Computed values

HSE06@PBE run on Br₅I₃Mg₄, nanosheet finished: VBM depth below vacuum = 6.91 eV
DFT (PBE) run on tetragonal Al₆CuPt₂(100) slab (I4/mmm), 4.2 Å thick film finished: mean nearest-neighbour (NN) spacing = 2.483 Å, z_max − z_min of the slab's atomic positions = 2.868 Å, smallest interatomic separation = 2.443 Å
HSE06@PBE run on BP, (110) film, about 8 Å thick finished: theoretical energy gap = 1.29 eV
PBE+D3(BJ) run on γ-InSe (R3m), sheet, 1 layer finished: cleaving energy = 0.31 J m-2
DFT (PBEsol) run on In₈SSe₃Te₄, nanosheet finished: theoretical energy gap = 1.04 eV
hybrid DFT (HSE06) run on monoclinic GeRu₂Si(100) slab (P2₁), 9.5 Å thick film finished: theoretical energy gap = 0.00 eV [measured: bulk RuSi0.5Ge0.5 (alloy, P213): band gap = 0.2 eV (electrical transport)]
DFT (PBEsol) run on Sn2Si7C (P1), neutral Si vacancy (site 1 of 7), 30-atom cell finished: maximum change in position of a host atom = 2.283 Å
DFT (PBEsol) run on As₂S₃, neutral point defect V_S (site 1 of 2) in a sheet, 30-site supercell finished: VBM depth below vacuum = 5.21 eV
optB88-vdW run on α-Bi₂Se₃, nanosheet, thickness 1 layer finished: VBM depth below vacuum = 6.18 eV
rigid-ion Morse (force field) run on cubic BaCaO₆Sn₂ (Fm3̄m) finished: θ_D^el = 535.4 K
PBE+D3 run on fcc Ag finished: mean density of states in a window of roughly ±0.2 eV centred on E_F = 0.258 states/eV per atom, mean carrier speed at the Fermi energy = 14.45 10⁵ m/s
PBE+D3(BJ) run on triclinic BiSb₃Te₆ (P1), neutral point defect V_Sb (site 3 of 3), 30-atom cell, chemical potentials of the pure elements (remark: doubtful) finished: formation energy = 1.65 eV
PBE+D3(BJ) run on trigonal Te₂Zr (P3̄m1) finished: mean density of states in a window of roughly ±0.4 eV centred on E_F = 0.358 states/eV per atom
DFT (PBE) run on rhombohedral As₂In₅NP₂(112̄0) slab (R3m), 6.2 Å thick film finished: VBM depth below vacuum = 4.98 eV
DFT (r2SCAN) run on trigonal CdHg₂Te₃ (P3m1) finished: V/N = 35.5 Å^3/atom
SCAN run on rutile O₂Sn, neutral point defect Oᵢ, Sn-rich limit, 24-atom supercell (remark: doubtful: it includes the strain energy of another functional's geometry) finished: formation energy = 5.19 eV
DFT (PBE) run on trigonal NW (P3m1), neutral point defect V_N, (0001)-oriented, in-plane biaxial strain of +1%, supercell size 36 atoms finished: mean density of states in a window of roughly ±0.4 eV centred on E_F = 0.461 states/eV per atom
PBE0 run on cubic MgS₈Y₄Zn (F4̄3m), point defect P_S (next to 1 Zn), 6.25% P-doped finished: net spin magnetization integrated over the cell = 1 μB, highest spin magnetic moment among all atomic sites = 0.337 μB
DFT (PBE) run on tetragonal BrClLi₂(110) slab (P4/mmm), 5.3 Å thick film finished: theoretical minimum direct band gap = 5.394 eV
MACE-MPA-0+D3(BJ) (machine-learned potential) run on rhombohedral AlGaS₃ (R3c), neutral point defect S_Al, 40-atom cell, chemical potentials of the pure elements finished: formation energy = 4.49 eV
MACE-MPA-0 (machine-learned potential) run on monoclinic CdCu₂Mg₂O₆Zn (Cm) finished: bulk modulus B_0 = 110 GPa
DFT (PBE) run on monoclinic C₃Ta₂W (P2₁/m) finished: mean density of states in a window of roughly ±0.4 eV centred on E_F = 0.381 states/eV per atom
PW91 run on AlNO4 (P21), (100) surface, 11.6 Å film (remark: doubtful: it includes the strain energy of another functional's geometry) finished: specific surface energy = -0.59 J m-2
DFT (PBEsol) run on orthorhombic BiFeO₆PbZr (Imm2) finished: V/N = 14.0 Å^3/atom
DFT (LDA) run on orthorhombic Fe₂Ni₉Pt (Cmmm) finished: mean density of states in a window of roughly ±0.4 eV centred on E_F = 1.113 states/eV per atom, spin polarisation of the electronic states near the Fermi level = -47.62 %, highest spin magnetic moment among all atomic sites = 2.713 μB
HSE06@PBE run on TlSe-type InSe₂Tl(101) slab, 7.8 Å thick film finished: VBM depth below vacuum = 5.33 eV
DFT (PBE) run on trigonal Mo₂Nb(101̄0) slab (P3̄m1), 7.9 Å thick film (remark: doubtful: it includes the strain energy of another functional's geometry) finished: specific surface energy = 2.51 J m-2
DFT (LDA) run on fluorite-type CoSi2 (Fm-3m), (111) surface, 9.2 Å film finished: electron work function = 5.33 eV [measured: CoSi2 (Fm-3m): work function = 4.55 eV (polycrystal)]
DFT (PBEsol) run on cubic AlN (F4̄3m), point defect C_N, 1 in every 27 substituted finished: unit-cell parameter a = 4.388 Å, mean dopant–neighbour distance over the 4 closest atoms = 1.949 Å, relative change in mean atomic volume = 0.689 %
DFT (LDA) run on trigonal HfSSe (P3m1), point defect Cl_Se (site 1 of 4), 25% Cl-doped (remark: doubtful) finished: net spin magnetization integrated over the cell = 0.001 μB, highest spin magnetic moment among all atomic sites = 0.000 μB
RPBE run on tetragonal FeNiSi₂Y (I4̄m2) (remark: doubtful: it includes the strain energy of another functional's geometry) finished: E_form = -0.68 eV atom⁻¹
DFT (LDA) run on hexagonal PbPt (remark: doubtful: it includes the strain energy of another functional's geometry) finished: E_form = -0.21 eV atom⁻¹ [measured: formation enthalpy = -69 kJ/mol (give or take 0.034, by direct synthesis calorimetry)]